CsRbHfCl<sub>4</sub>Br<sub>2</sub> (#119) was studied in r2SCAN+rVV10, where its volume per atom equals 30.8 Å^3/atom.
Within r2SCAN+D3(BJ), InNH<sub>2</sub> (#156) is found to have a volume per atom of 12.8 Å^3/atom.
Within PBEsol, CdSiP2 (I-42d) (-1% biaxial strain in the (100) plane) is found to have a volume per atom of 20.7 Å^3/atom.
Within MACE-MPA-0 (machine-learned potential), Ti<sub>3</sub>WPt<sub>2</sub> (#123) is found to have a volume per atom of 16.0 Å^3/atom.
Ti<sub>5</sub>Ru (#65) was studied in SG4, where its volume per atom equals 15.8 Å^3/atom.
Ta<sub>2</sub>NbSi<sub>6</sub> (#21) was studied in LDA, where its volume per atom equals 14.1 Å^3/atom.
Pb<sub>2</sub>Cd<sub>2</sub>S<sub>3</sub>Te (#6) was studied in SevenNet-0 (machine-learned potential), where its volume per atom equals 31.6 Å^3/atom.
AgBS<sub>2</sub> (#15) was studied in r2SCAN+rVV10 (remark: doubtful: it relaxed to a cell whose proportions differ from the given one's by over 8%), where its volume per atom equals 18.4 Å^3/atom.
Within r2SCAN+D3(BJ)+SOC, LiYSn2 (I4/mmm) is found to have a volume per atom of 23.5 Å^3/atom.
yttrium niobate (YNbO<sub>4</sub>) (#36) was studied in r²SCAN, where its volume per atom equals 13.1 Å^3/atom. In the lab, YNbO4 (C2/c) shows a volume of 12.36 Å³/atom (diffraction).
barium aluminum niobate (Ba<sub>2</sub>AlNbO<sub>6</sub>) (#225) (at p = 6 GPa) was studied in r²SCAN, where its volume per atom equals 12.3 Å^3/atom.
Ti<sub>2</sub>As (#139) was studied in r²SCAN, where its volume per atom equals 15.9 Å^3/atom.
Sr<sub>3</sub>Al<sub>2</sub>As<sub>3</sub>P (#5) (ε_[100] = +1.2%, uniaxial) was studied in PBEsol, where its volume per atom equals 25.9 Å^3/atom.
Within PET-OMat-S+D3(BJ) (machine-learned potential), ZrSn<sub>2</sub>S<sub>3</sub>Se<sub>3</sub> (#156) (biaxially strained by +1% in the (0001) plane) is found to have a volume per atom of 24.3 Å^3/atom.
Within r²SCAN, MgBe<sub>2</sub>ZnSeS<sub>3</sub> (#8) is found to have a volume per atom of 18.3 Å^3/atom.
Within HSE06, Pb<sub>6</sub>S<sub>5</sub> (#12) (biaxially strained by +1% in the (001) plane) is found to have a volume per atom of 28.0 Å^3/atom.
spinel ZnGa2O4 (Fd-3m) (+3% uniaxial strain along [110]) was studied in GFN1-xTB (tight binding), where its volume per atom equals 11.8 Å^3/atom.
NaMg<sub>2</sub>AlS<sub>4</sub> (#121) was studied in r²SCAN, where its volume per atom equals 22.7 Å^3/atom.
Within PBEsol, zinc aluminate spinel (ε_[111] = -0.75%, uniaxial) is found to have a volume per atom of 9.4 Å^3/atom. In the lab, unstrained ZnAl2O4 (Fd-3m) shows a volume of 9.46 Å³/atom (diffraction).
Within HSE06, LiZn2InSe4 (I-42m) is found to have a volume per atom of 24.5 Å^3/atom.
Ga<sub>2</sub>AlNP<sub>2</sub> (#119) (biaxially strained by -3.6% in the (001) plane) was studied in r²SCAN, where its volume per atom equals 16.4 Å^3/atom.
Within MS-B86bl, Ba2CuO3 (Immm) is found to have a volume per atom of 17.4 Å^3/atom.
CdHgS<sub>2</sub> (#122) (biaxially strained by +1% in the (100) plane) was studied in Stillinger-Weber (force field), where its volume per atom equals 25.2 Å^3/atom.
Within r2SCAN-L, Ba<sub>3</sub>ZnO (#221) is found to have a volume per atom of 32.3 Å^3/atom.